Calculated properties

Experiment gives Fe3Sn (P63/mmc) a volume of 13.98 Å³/atom (diffraction). According to MACE-MPA-0 (machine-learned potential), hexagonal Fe$_3$Sn intermetallic (#194) has a cell volume per atom of 14.2 A^3/atom.
According to rigid-ion Morse (force field), orthorhombic O$_6$Si$_2$Sn (#21) has a cell volume per atom of 16.8 A^3/atom.
According to DFT (PBE), YScO3 (R3c) has a cell volume per atom of 13.1 A^3/atom.
According to SevenNet-l3i5 (machine-learned potential), hexagonal Ti$_3$Mn$_3$Sn$_2$ intermetallic (#187) (+0.5% uniaxial strain along [0001]) has a cell volume per atom of 16.1 A^3/atom.
Experimentally, Bi (R-3m) has a volume of 35.07 Å³/atom (78 K, diffraction). According to PBE+D3(BJ), orthorhombic Bi (#69) has a cell volume per atom of 32.7 A^3/atom.
At the PET-MAD-S 1.6 (machine-learned potential) level, trigonal Hf$_3$ZrNb$_2$N$_6$ (hafnium zirconium niobium nitride) (#156) (-1% biaxial strain in the (0001) plane) shows a cell volume per atom of 11.4 A^3/atom.
At the PET-OMAD-S+D3(BJ) (machine-learned potential) level, orthorhombic O$_4$SiTe (#65) (at 15 GPa) shows a cell volume per atom of 10.3 A^3/atom.
As measured, Sb (R-3m) has a volume of 29.96 Å³/atom (4 K, diffraction). According to DFT (PBE), Sb (Im-3m) has a cell volume per atom of 27.0 A^3/atom.
At the SevenNet-l3i5+D3(BJ) (machine-learned potential) level, hexagonal InGaTe$_2$ (indium gallium telluride) (#187) shows a cell volume per atom of 32.5 A^3/atom.
According to RPBE, monoclinic Mg$_2$S$_3$SeZn$_2$ (#6) has a cell volume per atom of 23.4 A^3/atom.
According to PET-OMat-S (machine-learned potential), rhombohedral Ga$_4$AlP$_5$ (gallium aluminum phosphide) (#160) (-1.5% biaxial strain in the (0001) plane) has a cell volume per atom of 20.4 A^3/atom.
According to PBEsol+D3, monoclinic HNaS (#11) has a cell volume per atom of 16.0 A^3/atom.